At the GW (G0W0@PBE) level, brucite MgH2O2 shows a theoretical minimum direct energy gap of 7.615 eV.
According to PBEsol, GaAlN2 (space group P4/nmm, tetragonal) (on the lattice of ScAlN2) has a mean nearest-neighbour distance of 2.066 Å and an average distance from the Ga site to its 6 nearest neighbors of 2.162 Å.
At the RPBE level, AlB2-type scandium diboride (at 6 GPa) shows a theoretical energy gap of 0.00 eV. As measured, ScB2 (P6/mmm) at ambient pressure has a band gap of 0 eV (a metal, no gap).
According to PET-OMAD-S (machine-learned potential), rock-salt ScAs (space group Fm-3m) has an E_form of -1.42 eV/atom. When ScAs (Fm-3m) is measured, the formation enthalpy is -268 kJ/mol (298 K).
According to LDA, gallium monophosphide has a theoretical minimum direct energy gap of 1.757 eV. Experimentally, GaP (F-43m) has a smallest direct gap of 2.9 eV (sphalerite).
At the GFN1-xTB (tight binding) level, omega-titanium (-1.5% biaxial strain in the (0001) plane) shows a mean atomic volume of 17.9 Å³ per atom. As measured, unstrained Ti (P63/mmc) has a volume of 17.66 Å³/atom (diffraction).
According to PBE, MgPb2S2Se (space group I4/mmm) has a mean atomic volume of 25.5 Å³ per atom.
According to PBEsol, anatase-type tin(IV) oxide has a shear modulus (VRH average) of 50.01 GPa, a Hill Young's modulus EH of 135.2 GPa, a c11 of 291.8 GPa, a c12 of 71.62 GPa and a c13 of 113.2 GPa. As measured, SnO2 (P42/mnm) has a Young's modulus of 263 GPa (298 K). As measured, SnO2 (cassiterite (rutile structure), P42/mnm) has a shear modulus of 101.8 GPa (298 K, isotropic average).
According to PET-OMAD-S (machine-learned potential), m-zirconium(IV) oxide has a shear modulus (VRH average) of 83.09 GPa, a Hill Young's modulus EH of 212.0 GPa, a ν_VRH of 0.275, an isotropic aggregate VP of 6.756 km/s, an aggregate shear-wave velocity VS of 3.761 km/s and a θD from the mean sound velocity of 550.7 K. As measured, it has a shear modulus of 97 GPa (baddeleyite), a Young's modulus of 240 GPa (monoclinic, ceramic) and a Poisson's ratio of 0.3 (monoclinic, ceramic). As measured, ZrO2 (phase not stated) has a longitudinal speed of sound of 7020 m/s, or 7.02 km/s (ceramic, sample density 5.70 g/cm3) and a transverse speed of sound of 3660 m/s (ceramic, sample density 5.70 g/cm3).
According to LDA, hexagonal lanthanum oxysulphide (space group P-3m1, trigonal) (+4.5% biaxial strain in the (0001) plane) has a theoretical energy gap of 2.87 eV.
According to revPBE, Hf2Pd (space group I4/mmm, tetragonal) has a lowest zone-centre optic mode frequency (negative when imaginary) of 108.0 cm^-1.
According to PBE+D3, B2NP (space group Cm) (remark: without LO-TO splitting) has a highest-frequency Γ mode without LO–TO splitting of 1047 cm^-1.
At the PBEsol level, ZnSnSb2 (space group I-42d) shows a shear modulus (VRH average) of 23.66 GPa, a Hill Young's modulus EH of 60.83 GPa, a c11 of 68.53 GPa, a c12 of 36.96 GPa, a c13 of 36.18 GPa and a c33 of 69.50 GPa.
According to PET-OMAD-S (machine-learned potential), body-centered cubic elemental potassium has a mean atomic volume of 70.5 Å³ per atom. When it is measured, the volume is 71.77 Å³/atom (66 K, diffraction).
At the PBEsol level, BeHgS2 (space group P-4m2, tetragonal) (remark: doubtful) shows a low-frequency dielectric constant of 15.5.
According to r²SCAN, TeS3 (space group R-3c, rhombohedral) (remark: doubtful) has a unit-cell edge length c of 13.32 Å.